Calculated properties

According to WC, PtPdZn₂ (space group Pmmm, No. 47) (+2% biaxial strain in the (001) plane) has a V/N of 14.2 Å³/atom.
According to DFT-PBEsol, Zn3Ge3P4Cl4 (space group Imm2) (remark: doubtful: it includes the strain energy of another functional's geometry) has a formation enthalpy of -0.18 eV atom⁻¹.
At the DFT (r2SCAN) level, rock salt LiCl (space group Fm3̄m, No. 225) (at 12 GPa) shows a cell length a of 4.750 Å, a volumetric mass density of 2.627 g cm⁻³, a ⟨dNN⟩ of 2.375 Å, a distance from lithium to the closest atom in its first coordination shell of 2.375 Å, a maximum distance from Li to its first-shell neighbors of 2.375 Å and a volume change of -18.80 %. In experiments on LiCl (cF8, Fm-3m) at ambient pressure, a = 5.13 Å. In experiments on LiCl (rock-salt, Fm-3m) at ambient pressure, the density is 2.068 g/cm³ (298 K).
At the Stillinger-Weber (force field) level, Cd₂ZnS₂Se (space group I4̄m2, No. 119) (-1% biaxial strain in the (001) plane) shows a minimum optical phonon frequency ω_min at the Γ point (imaginary modes negative) of 88.41 cm^-1.
At the PBE+D3(BJ) level, Sr3Co2O5Cl2 (space group I4/mmm) (-1.5% uniaxial strain along [110]) shows a cell length a of 3.811 Å, a c-axis lattice parameter of 24.34 Å, a volumetric mass density of 4.997 g cm⁻³, a ⟨dNN⟩ of 2.236 Å, a distance from cobalt to the closest atom in its first coordination shell of 1.847 Å and a maximum distance from Co to its first-shell neighbors of 1.923 Å. In experiments on unstrained Sr3Co2O5Cl2 (I4/mmm), a = 3.914, c = 24.01 Å (diffraction).
According to DFT (LDA), cubic PbVO₃ (remark: doubtful: a missing or small moment may come from starting with too little spin, or none) has a DOS within ~0.2 eV of EF of 0.374 states/eV per atom and a maximum local spin moment of 0.000 Bohr magnetons.
According to DFT (LDA), hexagonal BN (+1% biaxial strain in the (0001) plane) (remark: doubtful) has a mh* (harmonic average over directions) of 0.912 mₑ.
At the DFT-PBEsol level, LaYAl2O6 (space group P4/mmm) (+0.75% shear strain between [110] and [001]) shows a mh* (harmonic average over directions) of 0.813 mₑ.
At the WC level, TiVN₂ (space group Pmm2, No. 25) (remark: doubtful: it includes the strain energy of another functional's geometry) shows a formation enthalpy of -1.45 eV atom⁻¹.
According to DFT-PBEsol, Pt₃Ta₂Se₈ (space group Pbam, No. 55) (-2% biaxial strain in the (001) plane) has a cell length a of 10.63 Å, a lattice parameter b of 14.73 Å, a c-axis lattice parameter of 3.573 Å, a volumetric mass density of 9.369 g cm⁻³, a ⟨dNN⟩ of 2.471 Å and a distance from platinum to the closest atom in its first coordination shell of 2.416 Å.
According to DFT-PBEsol, GeSiO₄ (space group I4̄m2, No. 119) (remark: without LO-TO splitting) has a highest optical phonon frequency at Γ of 863 cm^-1.
At the rigid-ion Morse (force field) level, BaSrTi₂O₆ (space group Imm2, No. 44) (+1.5% biaxial strain in the (001) plane) (remark: doubtful) shows an energy difference ΔE with respect to the unstrained lattice of 5.923 meV atom⁻¹ and an average in-plane normal stress (+ tensile, − compressive) of 4.952 GPa.
According to DFT (r2SCAN), cubic perovskite PbSnO₃ (space group Pm3̄m, No. 221) has a V/N of 13.4 Å³/atom. Measurements on PbSnO3 (Fd-3m) find a volume of 15.39 Å³/atom (diffraction).
According to DFT-PBEsol, Ta₂NbGe₆ (space group C222, No. 21) has a V/N of 15.8 Å³/atom.
At the B3LYP level, Ba2ScTaO6 (space group Pmm2) (-1.5% uniaxial strain along [100]) shows a calculated lowest direct band-gap energy E_dir of 3.290 eV. In experiments on unstrained Ba2ScTaO6 (Fm-3m), the band gap is 4.66 eV (powder, diffuse reflectance).
According to DFT-PBE, Na2HfWO6 (space group C2) (remark: doubtful) has a mh* (harmonic average over directions) of 2.886 mₑ.
At the DFT-PBE level, Ta₃VO₁₀ (space group Pm, No. 6) (+1.6% biaxial strain in the (001) plane) shows an energy difference ΔE with respect to the unstrained lattice of 4.595 meV atom⁻¹ and an average in-plane normal stress (+ tensile, − compressive) of 3.459 GPa.
At the MACE-MPA-0 (machine-learned potential) level, YTaCu₂Si₄ (space group P4mm, No. 99) shows a formation enthalpy of -0.35 eV atom⁻¹.
At the DFT-PBE level, La3AgGeS7 (space group P63) (remark: doubtful) shows a CBM effective mass of 1.09 mₑ.
At the DFT-PBEsol level, GaVC₂ (space group P6₃mc, No. 186) shows a mh* (harmonic average over directions) of 0.489 mₑ.
According to DFT-PBE, an atomically thin sheet of SnCuO₂ (+3% uniaxial strain in its plane, at right angles to a shortest lattice vector) has an energy difference ΔE with respect to the unstrained lattice of 3.195 meV atom⁻¹ and a uniaxial membrane stress (negative in compression) of 1.207 N/m.
At the GFN1-xTB (tight binding) level, W₇Mo (space group C2/m, No. 12) (+1.5% biaxial strain in the (001) plane) shows a V/N of 17.6 Å³/atom.
At the rSCAN level, HfZr2GeO8 (space group Cm) (remark: doubtful: it includes the strain energy of another functional's geometry) shows a formation enthalpy of -3.26 eV atom⁻¹.
At the MACE-MPA-0 (machine-learned potential) level, Ni₆BC₂ (space group P6̄2m, No. 189) shows a minimum optical phonon frequency ω_min at the Γ point (imaginary modes negative) of -182.3 cm^-1.